Computed values

| Compound | Symmetry | System | Theory | Remark | Result | experiment |
|---|---|---|---|---|---|---|
| La6Sb3Se2S | No. 12 | +3% uniaxial deformation along [010] | PBEsol | - | mean density of states in a window of roughly ±0.4 eV centred on EF 0.479 states/eV per atom; energy difference ΔE with respect to the unstrained lattice 12.29 meV/atom; uniaxial tensile stress (negative in compression) 4.083 GPa | - |
| Co | R-3m | - | r2SCAN | - | lowest zone-center optical phonon frequency (negative if imaginary) 107.1 cm^-1 | - |
| B3N2P | No. 119 | - | PBEsol | - | elastic stiffness c33 566.8 GPa; elastic stiffness c44 291.6 GPa; VRH Poisson's ratio 0.148; hardness (Vickers, empirical estimate) 38.10 GPa; polycrystalline P-wave velocity 13.54 km/s; transverse acoustic velocity vT in polycrystalline form 8.706 km/s | - |
| Y2ZnAl | No. 225 | - | PBEsol | - | mean density of states in a window of roughly ±0.2 eV centred on EF 0.631 states/eV per atom; average vF 3.587 10⁵ m/s; direction-averaged ωp 3.255 eV; orientation-averaged ρλ product 19.52 10⁻¹⁶ Ω m² | - |
| TiO | P-62m | - | HSE06 | - | average volume per atom 10.1 A^3/atom | TiO (Fm-3m): volume 9.11 Å³/atom (diffraction) |
| LaLuScMg3 | No. 139 | - | PBEsol | - | formation enthalpy -0.03 eV/atom | - |
| TaSiGe | P4/nmm | - | PBEsol | - | bulk elastic modulus 172 GPa | - |
| AuAsTe4 | C2/m | - | PBEsol | - | minimum first-shell distance around Au 2.808 Å; longest Au–neighbour distance in the first coordination sphere 2.843 Å | - |
| niobium arsenide | No. 109 | +2.4% (100) biaxial strain | SOGGA11 | - | average volume per atom 18.2 A^3/atom | unstrained NbAs (I41md): volume 17.39 Å³/atom (diffraction) |
| Sr3TiAl2O9 | No. 164 | (0001) biaxial strain, ε∥ = +1%, ε⊥ = 0 | r2SCAN | - | mean density of states in a window of roughly ±0.4 eV centred on EF 0.553 states/eV per atom; energy difference ΔE with respect to the unstrained lattice 2.934 meV/atom; average in-plane stress (σxx + σyy)/2 (tensile > 0) 4.020 GPa | - |
| YZn2 | No. 74 | - | SevenNet-0 (machine-learned potential) | - | average volume per atom 20.2 A^3/atom | - |
| C15 NbCr2 | Fd-3m | - | TASK | - | mean density of states in a window of roughly ±0.2 eV centred on EF 0.942 states/eV per atom | - |
| NbW2 | No. 12 | - | HSE06 | - | average volume per atom 16.3 A^3/atom | - |
| wurtzite zinc oxide | No. 186 | - | DD-PBE0 | - | computed band-gap energy 2.93 eV | band gap 3.3 eV (adamantine, 300 K) |
| Li2PdH4 | No. 139 | - | PBEsol | - | directional harmonic mean hole mass ⟨1/mh*⟩⁻¹ 1.116 m_0; GH 13.45 GPa; Hill Young's modulus EH 35.48 GPa; elastic stiffness c11 91.57 GPa; elastic stiffness c12 5.90 GPa | - |
| LiCdInSe3 | Cm | +2.4% biaxial strain in the (001) plane, other dimensions held | r2SCAN | - | computed minimum direct energy gap 1.459 eV | - |
| AcScTeO6 | No. 149 | +1% uniaxial deformation along [0001] | r2SCAN | - | energy difference ΔE with respect to the unstrained lattice 0.524 meV/atom; uniaxial tensile stress (negative in compression) 1.148 GPa | - |
| Y5Zn | P4/mmm | - | r2SCAN | - | a-axis length 3.581 Å; unit cell dimension c 13.98 Å; ρ 4.723 g/cm3; average nearest-neighbor distance 3.327 Å | - |
| Ag2CaPbCl6 | No. 146 | - | HSE06+BSE | - | exciton binding energy (lowest direct state) 1.001 eV; n_BSE(589 nm) 2.025 | - |
| La2NiC2 | No. 139 | - | PBEsol | - | bulk elastic modulus 99 GPa | - |
| ScGe2SbSeS4 | No. 8 | - | r2SCAN | - | formation enthalpy -0.73 eV/atom | - |
| TaVNb2W2C6 | No. 38 | - | r2SCAN | - | mean bond length at the V site for 6-fold coordination 2.184 Å | - |
| Au2In3Sn | No. 160 | - | PBEsol | - | lowest zone-center optical phonon frequency (negative if imaginary) 31.78 cm^-1; basal-plane resistivity due to electron-phonon scattering at 300 K 11.12 micro-ohm cm; phonon-limited electrical resistivity ρc at 300 K 10.98 micro-ohm cm; electron-phonon coupling strength λ 0.427; electronic mean free path at T = 300 K 11.85 nm | - |
| Ta5Cu | Cmmm | - | rev-vdW-DF2 | - | mean density of states in a window of roughly ±0.2 eV centred on EF 0.749 states/eV per atom | - |
| RbBiSe2 | No. 166 | - | SevenNet-l3i5 (machine-learned potential) | - | elastic stiffness c44 15.41 GPa; VRH Poisson's ratio 0.273; polycrystalline P-wave velocity 2.810 km/s; transverse acoustic velocity vT in polycrystalline form 1.571 km/s; elastic Debye temperature θD 162.3 K | - |
| CoSc3N | No. 221 | - | PBEsol | - | bulk elastic modulus 116 GPa | - |
| CsCl3 | No. 166 | - | HSE06 | without LO-TO splitting | highest optical phonon frequency at Γ 281 cm^-1 | - |
| Ru3CoNi2 | No. 47 | with the lattice vectors of Fe3CoNi2 | PBEsol | - | mean density of states in a window of roughly ±0.2 eV centred on EF 1.251 states/eV per atom; DOS spin polarization near EF -5.13 %; maximum local spin moment 0.675 μB | - |
| 1T-ZrTe2 | P-3m1 | +3% uniaxial strain along [11-20], other dimensions held | BEEF-vdW | without LO-TO splitting | highest optical phonon frequency at Γ 197 cm^-1 | - |
| HfVN2 | No. 141 | - | PBEsol | not the ground state | net magnetic moment μ 0.25 Bohr magnetons per atom | - |
| Ta3NbAs4O4 | No. 1 | - | LDA | - | computed band-gap energy 0.00 eV | - |
| WMo3S6Te2 | No. 156 | +1.2% (0001) biaxial strain | M05 | - | computed band-gap energy 1.43 eV | - |